First-principles data

Within PBEsol, beta-PtO₂ is found to have a B0 of 230 GPa. In experiments on PtO2 (Pa-3), the bulk modulus is 314 GPa.
Within PBEsol, Hf₄N₃O [Cmmm] is found to have a B0 of 261 GPa.
Ba₂AgAuAs₂ [P6̄m2] was studied in HSE06, where its B0 equals 52 GPa.
Within PBEsol, CrMoPd₈ [P4/m] (remark: not the ground state) is found to have a B0 of 206 GPa.
Mg₅Ag₃ [Cmmm] was studied in PET-OMat-S (machine-learned potential), where its B0 equals 52 GPa.
BaIr₂Sb₂ [I4/mmm] was studied in r2SCAN, where its B0 equals 75 GPa.
Within MACE-MPA-0 (machine-learned potential), LiGeSb [P6₃mc] is found to have a B0 of 29 GPa.
Zn₂TiGeO₆ [R3] was studied in PBEsol, where its B0 equals 206 GPa.
Within MACE-MPA-0 (machine-learned potential), Y₂ZrP₃ [I4/mmm] is found to have a B0 of 104 GPa.
AgF₂H [P6₃/mmc] was studied in PBEsol, where its B0 equals 46 GPa.
Zr2As [P-62m] was studied in PET-MAD-S 1.6 (machine-learned potential), where its B0 equals 120 GPa.
Within PBEsol, MgScAu₂Si₂ [P6̄m2] is found to have a B0 of 114 GPa.
GaAl3As3Sb [P3m1] was studied in PET-MAD-S 1.6 (machine-learned potential), where its B0 equals 62 GPa.
Within PBEsol, NbW2TiC4 [Cmm2] is found to have a B0 of 318 GPa.
RuPdZn₂ [Fm3̄m] was studied in HISS, where its B0 equals 181 GPa.
Within PET-MAD-S 1.6 (machine-learned potential), Ti₂Mo₂C₃N [Cmmm] is found to have a B0 of 269 GPa.
CaAgLaGa [F4̄3m] was studied in PBEsol, where its B0 equals 53 GPa.
Within LDA, CdZnGe₂Bi₄ [I4̄] is found to have a B0 of 45 GPa.
Within PBEsol, Ca₂SrO₃ [P3̄m1] is found to have a B0 of 107 GPa.
Within PET-MAD-S 1.6 (machine-learned potential), Mg₂Sc₃AlO₈ [R3̄m] is found to have a B0 of 161 GPa.
CaIn2PbBr6 [R3] was studied in PBEsol, where its B0 equals 20 GPa.
PdCoIn₂ [Fm3̄m] was studied in HSE06, where its B0 equals 109 GPa.
YScS₂ [P4/mmm] was studied in PET-OMAD-S (machine-learned potential), where its B0 equals 99 GPa.
AuSbO₄ [C2/c] was studied in r2SCAN, where its B0 equals 41 GPa.
Within SevenNet-l3i5+D3(BJ) (machine-learned potential), LaY₃O₄Br₂I₂ [I4mm] is found to have a B0 of 27 GPa.
Al4P3As [Pmm2] was studied in PET-OMat-S (machine-learned potential), where its B0 equals 79 GPa.
WTi4 [C2/m] was studied in EAM (force field), where its B0 equals 137 GPa.
HfV₃C₂N₂ [P3m1] was studied in MACE-MPA-0 (machine-learned potential), where its B0 equals 265 GPa.
Within PBEsol, La₂FeNiO₆ [R3̄] is found to have a B0 of 187 GPa.
Within PBEsol, Zn2GeSiN4 [I-42m] is found to have a B0 of 200 GPa.
Within MACE-MPA-0 (machine-learned potential), GeB2ZrS3O3 [P1] is found to have a B0 of 27 GPa.
Within PBEsol, Zn₆S₂Te₃Se [Cm] is found to have a B0 of 59 GPa.